According to PBEsol, TaMoO4 (I41md) has a crystal density of 8.337 g/cm3, an avg. NN distance r_NN of 1.982 Å, an a-axis lattice constant of 6.877 Å, a c-axis lattice parameter of 5.743 Å and a Mo-site bond length averaged over the 6 nearest neighbours of 2.016 Å.

At the PBE level, ZrSiC2 (P3m1, trigonal) (P3m1 order with 38% unlike pairs) (remark: doubtful) shows a CBM effective mass of 0.79 m_0.

At the PBEsol level, Mg7Li (P-6m2) (-1% biaxial strain in the (0001) plane) shows an ε_zz (z normal to the (0001) plane) of 0.496 %.

At the LDA level, PbTiCSn (P3m1, trigonal) shows a volume per atom of 20.6 Å³ per atom.

At the LDA level, ordered NbS0.5Se1.5 (P-6m2, hexagonal) (+1% biaxial strain in the (0001) plane) shows a computed band gap of 0.00 eV.

According to PBEsol, H4CuO2Cl2 (C2/m) (remark: not the ground state) has a volume per atom of 12.2 Å³ per atom. Experiment gives H4CuO2Cl2 (Pmna) a volume of 12.57 Å³/atom (diffraction).

According to PBEsol+U, corundum-type chromium(III) oxide has a maximum atom-resolved spin moment of 2.927 μB. Experimentally, it has an ordered moment of 2.76 μB (corundum, for Cr, extrapolated to 0 K).

At the PBE level, PbCdCl4 (P4/mmm, tetragonal) shows a ΔE_f of -1.04 eV/atom.

At the SevenNet-l3i5 (machine-learned potential) level, GeHfN2 (R-3m) shows a ΔE_f of -0.55 eV/atom.

According to PBEsol, PtNi3GeSi3 (Pm, monoclinic) (+2.4% biaxial strain in the (010) plane, other dimensions held) (remark: doubtful) has a strain energy of 16.71 meV/atom.

At the PBEsol level, InGa2As2Sb (P3m1, trigonal) shows an a-axis lattice constant of 4.218 Å, a c-axis lattice parameter of 10.34 Å, a crystal density of 5.478 g/cm3, an avg. NN distance r_NN of 2.537 Å, a d_min(As–first shell) of 2.457 Å and a maximum first-shell bond length around arsenic of 2.636 Å.

According to EAM (force field), eta2-AlCu (-1.2% biaxial strain in the (100) plane) has a strain energy of 2.809 meV/atom and an average in-plane stress (σ_xx + σ_yy)/2 (tensile > 0) of -2.764 GPa.

According to GW (G₀W₀@PBE), Al3As2Sb (P3m1, trigonal) (+1% biaxial strain in the (10-10) plane) has a computed band gap of 1.20 eV.

At the r2SCAN+rVV10 level, Mo2Se3Te (P3m1) (remark: doubtful: it includes the strain energy of another functional's geometry) shows a ΔE_f of -0.61 eV/atom.

According to PBEsol, CuPt-ordered GaP0.5As0.5 (remark: without LO-TO splitting) has a highest-frequency Γ mode without LO–TO splitting of 350 cm^-1.

At the r²SCAN level, PbSn4Se5 (I4/mmm) (+1.2% biaxial strain in the (001) plane) shows a volume per atom of 28.3 Å³ per atom.